ordered Mg0.5Zn0.5O [No. 156], +3% isotropic strain within the (11-20) plane by HSE06@PBE => calculated bandgap energy 3.32 eV [lab value: Mg0.5Zn0.5O (alloy, P63mc): band gap = 4.5 eV (film)]
Mg3SeTe2 [No. 156], biaxially strained by +1% in the (0001) plane, cell otherwise fixed by DFT (PBEsol) (remark: without LO-TO splitting) => ω_max(Γ) 294 cm^-1
nickel bromide (NiBr2), ultrathin sheet, in-plane uniaxial ε = +1%, ⊥ shortest lattice translation by DFT (PBE) => EA 4.97 eV
Ca6BiSiN2 [Fm-3m] by DFT (LDA) => calculated bandgap energy 0.00 eV
Zn3SSe2 [No. 119] by DFT (PBEsol) => lowest q = 0 optical phonon frequency ν_opt (minus sign if imaginary) 61.05 cm^-1
AuCu3-type YIn3 by DFT (PBE) => density of states within about 0.2 eV of the Fermi energy 0.450 states/eV per atom, average electron speed at the Fermi level 7.370 10⁵ m/s, VRH shear modulus G 25.38 GPa, Young's modulus (Voigt–Reuss–Hill average) 65.86 GPa, elastic stiffness constant C11 85.52 GPa, elastic stiffness constant C12 38.58 GPa
baddeleyite-type hafnium oxide by SevenNet-0 (machine-learned potential) => VRH shear modulus G 90.59 GPa, Young's modulus (Voigt–Reuss–Hill average) 230.5 GPa [lab value: shear modulus = 109.2 GPa (powder, sonic resonance at room temperature), Young's modulus = 246 GPa (monoclinic, ceramic, 298 K)]
titanium niobium carbide TiNbC2 [No. 123] by revTPSS => volume per atom 10.7 Å^3/atom